{"compound": "orthorhombic Sr2Cu2Zn", "space_group": "Immm, no. 71", "method": "PET-OMat-S (machine-learned potential)", "incompressibility [GPa]": 30}
{"compound": "monoclinic TaMo3Ir8Co4", "space_group": "Cm, no. 8", "method": "MACE-MPA-0 (machine-learned potential)", "incompressibility [GPa]": 318}
{"compound": "monoclinic Y5ZrN6", "space_group": "C2/m, no. 12", "method": "PBEsol", "incompressibility [GPa]": 187}
{"compound": "cubic NaAg3ZrSe4", "space_group": "P-43m, no. 215", "method": "HSE06", "incompressibility [GPa]": 29}
{"compound": "trigonal Ca2PbI6", "space_group": "P-31m, no. 162", "method": "LDA", "incompressibility [GPa]": 19}
{"compound": "orthorhombic Ca4H2F2Br3Cl", "space_group": "Fmm2, no. 42", "method": "HSE06+D3(BJ)", "incompressibility [GPa]": 36}
{"compound": "Mg2Cd2ZnS5", "space_group": "Imm2", "method": "MACE-MPA-0+D3(BJ) (machine-learned potential)", "incompressibility [GPa]": 62}
{"compound": "In2Te5(I)", "method": "rVV10", "incompressibility [GPa]": 21}
{"compound": "ZrTi3Ni4In2Sb2", "space_group": "C2", "method": "PET-OMat-S (machine-learned potential)", "incompressibility [GPa]": 112}
{"compound": "Hf8Sn", "space_group": "I4/mmm", "method": "PET-OMat-S (machine-learned potential)", "incompressibility [GPa]": 102}
{"compound": "orthorhombic Nb2VNi", "space_group": "Ama2, no. 40", "method": "PBEsol", "incompressibility [GPa]": 201}
{"compound": "triclinic AgSnSiP3", "space_group": "P1, no. 1", "method": "PBEsol", "incompressibility [GPa]": 78}
{"compound": "trigonal SrAu2AgAl2", "space_group": "P-3m1, no. 164", "method": "PET-OMat-S (machine-learned potential)", "incompressibility [GPa]": 65}
{"compound": "spinel Sn3N4", "space_group": "Fd-3m, no. 227", "observed": "bulk modulus = 149 GPa (γ, spinel, equation of state)", "method": "PET-MAD-S 1.6 (machine-learned potential)", "incompressibility [GPa]": 187}
{"compound": "WIr5Al4", "space_group": "P4/mmm", "method": "PBEsol", "incompressibility [GPa]": 266}
{"compound": "tetragonal BaEuTi2O5", "space_group": "I4mm, no. 107", "method": "MACE-MPA-0 (machine-learned potential)", "incompressibility [GPa]": 123}
{"compound": "orthorhombic HfZr5GaSb2", "space_group": "Amm2, no. 38", "method": "r²SCAN", "incompressibility [GPa]": 119}
{"compound": "orthorhombic V2HfMoO8", "space_group": "Cmm2, no. 35", "method": "PET-OMat-S (machine-learned potential)", "remark": "doubtful: it relaxed to a cell whose proportions differ from the given one's by over 8%", "incompressibility [GPa]": 214}
{"compound": "orthorhombic MnCoAlB2", "space_group": "Amm2, no. 38", "method": "SevenNet-l3i5 (machine-learned potential)", "incompressibility [GPa]": 256}
{"compound": "monoclinic BaSrCaPbSe4", "space_group": "P2/m, no. 10", "method": "PBEsol", "incompressibility [GPa]": 47}
{"compound": "monoclinic Fe2Hf3Si4", "space_group": "C2/m, no. 12", "method": "PBEsol", "incompressibility [GPa]": 179}
{"compound": "hexagonal Ta3Nb2N5", "space_group": "P-6m2, no. 187", "method": "PET-MAD-S 1.6 (machine-learned potential)", "incompressibility [GPa]": 275}
{"compound": "SrMgAu2Ge2", "space_group": "P-3m1", "method": "PBEsol", "incompressibility [GPa]": 72}
{"compound": "monoclinic Bi2Te2Se", "space_group": "C2/m, no. 12", "observed": "Bi2Te2Se (alloy, R-3m): bulk modulus = 38.3 GPa (synchrotron powder diffraction)", "method": "r2SCAN+D3(BJ)", "incompressibility [GPa]": 30}
{"compound": "tetragonal MgYAg2", "space_group": "P4/mmm, no. 123", "method": "r²SCAN", "incompressibility [GPa]": 67}
{"compound": "cubic Fe6NiPtN2", "space_group": "Fm-3m, no. 225", "method": "PET-OMat-S (machine-learned potential)", "incompressibility [GPa]": 159}
{"compound": "CuAlSeTe", "space_group": "Cc", "method": "MACE-MPA-0+D3(BJ) (machine-learned potential)", "incompressibility [GPa]": 63}
{"compound": "monoclinic RbSc5Te4Se4", "space_group": "Cm, no. 8", "method": "PET-OMat-S (machine-learned potential)", "incompressibility [GPa]": 33}
{"compound": "monoclinic Sn3Ge4", "space_group": "C2/m, no. 12", "method": "PBEsol", "incompressibility [GPa]": 54}
{"compound": "tetragonal MgHgGePbP4", "space_group": "I-4, no. 82", "method": "PBEsol", "incompressibility [GPa]": 63}
{"compound": "tetragonal Lu2Sc4Al2N", "space_group": "I4/mmm, no. 139", "method": "r²SCAN", "incompressibility [GPa]": 80}
{"compound": "tetragonal Fe4CoGa", "space_group": "P4/mmm, no. 123", "method": "PBEsol", "incompressibility [GPa]": 187}